First-principles data

With PBE0, we obtain for TaNbP2 [Pc] (-1% biaxial strain in the (001) plane) a computed band gap of 0.0 eV. Calculations on LuSBr [Pmmn] with rev-vdW-DF2 yield an energy of formation of -2.2 eV/atom. With r²SCAN+D3(BJ), we obtain for ReSc2O5 [P4/n] (remark: doubtful: the cell is unstable against strain in DFT) a shear modulus (Hill average) of 46.44 GPa, a Young's modulus (Hill average) of 127.5 GPa, an elastic constant C11 of 288.2 GPa, an elastic constant C12 of 149.0 GPa, an elastic constant C13 of 88.19 GPa and an elastic constant C33 of 279.1 GPa. Calculations on a nanosheet of Sn2Ge2SSe3 (+0.5% in-plane biaxial strain) with HSEsol yield a computed band gap of 1.4 eV. Calculations on Pb2CGe [P-6m2] with rev-vdW-DF2 yield a volume of 26 Å³/atom. Calculations on Ga2Co3Fe3C [P4mm] (pressure: 6 GPa) with PBE yield a computed band gap of 0.0 eV. Calculations on D022 Al3Ti ((001)-plane biaxial strain: +3%) with MACE-MPA-0 (machine-learned potential) yield a volume of 16 Å³/atom. Calculations on In2Ag [I4/mmm] (I4/mmm before relaxation) with rev-vdW-DF2 yield a volume of 23 Å³/atom. As measured, In2Ag (I4/mcm) has a volume of 22.17 Å³/atom (diffraction). Calculations on Tl2LiSbI6 [Fm-3m] with PBEsol (remark: without LO-TO splitting) yield a top optical phonon of 241 cm-1. Calculations on wurtzite GaAs [P63mc] with LDA (remark: doubtful: it includes the strain energy of another functional's geometry) yield an energy relative to the zinc blende structure of 12.50 meV/atom. With LDA, we obtain for a sheet of Re2S3Se an energy of formation of -0.4 eV/atom. With r²SCAN+rVV10, we obtain for TlIn [Fd-3m] (remark: doubtful: it includes the strain energy of another functional's geometry) an energy of formation of 0.0 eV/atom.